crystal, symmetry, case, theory, remark, result, experimental value
Sc3Cd, P63/mmc, "(0001) surface, 13.0 Å film", WC, -, density of states within about 0.2 eV of the Fermi level 1.739 states/eV per atom, -
beta-tin-type InSb, I-4m2, "(100) surface, 11.6 Å film", DFT (LDA), doubtful: it includes the strain energy of another functional's geometry, surface energy 0.5 J/m2, -
TiNbSi₄(110), F222, d_slab = 8.4 Å, PET-OMAD-S (machine-learned potential), -, surface energy 2.5 J/m2, -
ordered Mg₀.₅Cd₀.₂₅Zn₀.₂₅O, P4/mmm, -, MACE-MPA-0 (machine-learned potential), -, shear modulus (Hill average) 68.67 GPa; Young's modulus (Hill average) 178.0 GPa; elastic constant C11 221.7 GPa; elastic constant C12 110.3 GPa; elastic constant C13 108.0 GPa; elastic constant C33 215.3 GPa, -
AgCuIn₄(100), I422, d_slab = 10.2 Å, DFT (r2SCAN), doubtful, density of states within about 0.2 eV of the Fermi level 0.446 states/eV per atom, -
MoW₂S₆, -, "neutral Mo vacancy in a sheet, 36-atom simulation cell", hybrid DFT (HSE06), -, ionization energy 6.1 eV, -
ordered Ba₀.₅Sr₀.₅HfO₃, Cmmm, -, vdW-DF-cx, -, formation energy -3.7 eV/atom, -
NbC, -, "(001) surface slab, ~11 Å thick, outermost Nb replaced by Ti", DFT-PBEsol, -, work function 4.0 eV, -
MgZnGeO₄, Imma, -, MACE-MPA-0 (machine-learned potential), -, volume 11 Å³/atom, -
MoN, -, "(11-20) surface slab, with a thickness of about 9 Å", DFT-PBE, -, density of states within about 0.2 eV of the Fermi level 0.628 states/eV per atom, -
ThCr2Si2-type YIr₂Si₂(100), -, d_slab = 12.0 Å, DFT (r2SCAN), -, density of states within about 0.2 eV of the Fermi level 0.471 states/eV per atom, -
SbOBr, P4/nmm, "2D sheet, 1 monolayer", PET-OMAD-S+D3(BJ) (machine-learned potential), -, cleavage energy 0.5 J/m2, -
Sn₃PtS₇Se, R3m, "neutral S vacancy (site 3 of 3), 24-site supercell, all Δμ = 0 relative to the elemental phases", PET-MAD-S 1.6 (machine-learned potential), -, formation energy 2.0 eV, -
fluorite-type CoSi₂, -, "neutral Co on the Si site, 24-atom simulation cell", DFT-PBEsol, -, density of states within about 0.4 eV of the Fermi level 0.413 states/eV per atom; spin polarisation near the Fermi level -0.58 %; net spin moment of the cell 0.556 μB; largest spin moment on one atom 0.457 μB, -
NaNO2, Imm2, "(010) surface, 5.4 Å film", DFT (r2SCAN), -, surface energy 0.4 J/m2, -
scheelite-type HfSiO4, I41/a, -, HSE06@PBE, -, calculated smallest direct gap 7.029 eV, -
Ga-I, -, -, DFT-PBE, -, lattice constant a 4.551 Å; lattice constant b 7.790 Å; lattice constant c 4.640 Å, "a = 4.521, b = 7.662, c = 4.527 Å (293 K, on the paper's own axes)"
CoNiSi4, R-3m, "(11-20) surface, 3.8 Å film", DFT-PBE, -, work function 4.6 eV, -
Si₃H, -, "2D sheet, outermost H replaced by F", TPSS, -, electron affinity 5.7 eV, -
SnPtS₄, C2/m, -, rev-vdW-DF2, -, mean electron effective mass 0.41 m_e, -
thortveitite (Sc2Si2O7), C2/m, "(110) surface, 10.1 Å film", AM05, -, calculated band gap 4.3 eV, -
BiSbO4, Cmmm, -, MACE-MPA-0+D3(BJ) (machine-learned potential), -, formation energy -1.5 eV/atom, -
ordered PbS₀.₅Se₀.₅, R-3m, "Sb dopant on a Pb site, site fraction 1/14", DFT-PBEsol, -, calculated gap between filled and empty levels 0.000 eV, -
ZrSSe, P-6m2, -, optB88-vdW, -, density of states within about 0.4 eV of the Fermi level 0.294 states/eV per atom, -
PtAuSn₈, C222, -, DFT-PBEsol, -, bulk modulus 66 GPa, -
Pt6GaSn, P4/mmm, "neutral Pt vacancy (next to 8 Pt and 4 Sn), 32-atom cell, from the pure elements", DFT-PBEsol, doubtful: it includes the strain energy of another functional's geometry, formation energy 1.0 eV, -
C54 TiSi₂, -, "Sn dopant on a Si site, +2.4% biaxial strain in the (001) plane, 1/24 doping", DFT-PBE, -, density of states within about 0.4 eV of the Fermi level 0.375 states/eV per atom, -
ordered W₀.₅Mo₀.₅S₁.₂₅Se₀.₇₅, P3m1, "neutral Mo vacancy (site 1 of 2), 36-atom simulation cell", PBE+D3(BJ), "doubtful: the moment doesn't fit the electron count, so bands are partly filled on this k-mesh", net spin moment of the cell 1.15 μB; largest spin moment on one atom 0.112 μB, -
hexagonal WO3, P6/mmm, -, DFT-PBE, -, calculated widest gap near the Fermi level 0.658 eV; calculated gap between filled and empty levels 0.658 eV, "WO3 (P6/mmm): band gap 2.81 eV (nanostructure, UV-vis diffuse reflectance)"
NaNbO3, R3c, "(11-20) surface, 8.2 Å film", DFT-PBEsol, -, ionization energy 6.9 eV, -
PtSSe, -, "As dopant on a S site in a sheet, 8.33% As substitution", optB88-vdW, -, density of states within about 0.4 eV of the Fermi level 0.274 states/eV per atom, -
Ba₄SnPb₃S₈, P1, -, PET-OMat-S (machine-learned potential), -, volume 32 Å³/atom, -